When CsBi3S5 (Pnma, No. 62) is calculated with r2SCAN+rVV10, the volume is 29.0 Å^3/atom. In the lab, it shows a volume of 28.82 Å³/atom (diffraction).
When CoTe2 (Pnnm, No. 58) is calculated with GGA-PBEsol, the volume is 20.9 Å^3/atom. In experiments on it, the volume is 21.60 Å³/atom (diffraction).
When K2Se3 (Cmc21, No. 36) is calculated with r2SCAN+rVV10, the volume is 29.9 Å^3/atom. Experiment gives it a volume of 30.89 Å³/atom (diffraction).
When K2Mg2TeO6 (C2/m, No. 12) is calculated with HSE, the theoretical smallest direct gap is 5.27 eV.